Computed values

r2SCAN+U+rVV10 predicts that SeF4 (P212121) (no spin) has a ρ of 3.54 g/cm3.
r2SCAN meta-GGA predicts that N6Sc5Y (C2/m) has a ρ of 4.61 g/cm3, an E_compound − E_competing phases of 39 meV per atom and an atomization energy per atom of 6.52 eV atom⁻¹.
r2SCAN meta-GGA gives FLiBe (Li2BeF4) (Fd-3m) a ρ of 2.85 g/cm3, an E_compound − E_competing phases of 11 meV per atom and an atomization energy per atom of 4.82 eV atom⁻¹.
r2SCAN meta-GGA gives N4TaTbTi (P2_1/c) a ρ of 9.12 g/cm3 and an E_compound − E_competing phases of 9 meV per atom.
r2SCAN meta-GGA predicts that Fe4LuSi2 (Pnnm) (no spin) has a ρ of 8.57 g/cm3, an atomization energy per atom of 4.74 eV atom⁻¹ and a DOS(E_F) of 1.455 per eV per atom.
r2SCAN meta-GGA gives orthorhombic NbO(PO4) (Pnma) a ρ of 3.31 g/cm3, an E_compound − E_competing phases of -37 meV per atom and an atomization energy per atom of 6.12 eV atom⁻¹.
r2SCAN meta-GGA gives bcc iron a ρ of 7.88 g/cm3, an E_compound − E_competing phases of 0 meV per atom, an atomization energy per atom of 4.66 eV atom⁻¹ and a DOS(E_F) of 0.73 per eV per atom. Experimentally, Fe (Im-3m) has a density of 7.9 g/cm³ (99.95% pure) and a cohesive energy of 4.32 eV per atom (with the zero-point energy taken out).
r2SCAN meta-GGA gives barium platinate (BaPtO3) (Pm-3m) a ρ of 9.39 g/cm3, an atomization energy per atom of 4.76 eV atom⁻¹ and a DOS(E_F) of 0.581 per eV per atom.
r2SCAN meta-GGA predicts that CuN4Sc2Ta (Pbcn) has a ρ of 6.77 g/cm3, an E_compound − E_competing phases of 40 meV per atom and an atomization energy per atom of 6.36 eV atom⁻¹.
r2SCAN+D4 predicts that BiSe2 (C2/m) has a ρ of 6.83 g/cm3 and an E_compound − E_competing phases of 36 meV per atom.
r2SCAN meta-GGA gives ordered Cs0.75Li0.25Ge (Pnma) a ρ of 4.08 g/cm3, an E_compound − E_competing phases of -26 meV per atom and an atomization energy per atom of 2.73 eV atom⁻¹.
r2SCAN meta-GGA gives O6WZn3 (C2/c) a ρ of 6.91 g/cm3, an E_compound − E_competing phases of 41 meV per atom and an atomization energy per atom of 4.84 eV atom⁻¹.
r2SCAN meta-GGA predicts that Ca3NbO5 (P2_1/c) has a ρ of 4.09 g/cm3 and an atomization energy per atom of 6.07 eV atom⁻¹.
r2SCAN meta-GGA predicts that Fe3O6Sr2Te (I4/mmm) has a ρ of 3.99 g/cm3, an E_compound − E_competing phases of 20 meV per atom and an atomization energy per atom of 5.11 eV atom⁻¹.
r2SCAN meta-GGA gives AgNi3Pd4 (P4/mmm) a ρ of 10.76 g/cm3, an E_compound − E_competing phases of 46 meV per atom, an atomization energy per atom of 4.14 eV atom⁻¹ and a DOS(E_F) of 1.06 per eV per atom.
r2SCAN+rVV10 predicts that P5Pd3Ru (Cc) has a ρ of 6.78 g/cm3, an E_compound − E_competing phases of 84 meV per atom, an atomization energy per atom of 4.68 eV atom⁻¹ and a DOS(E_F) of 0.18 per eV per atom.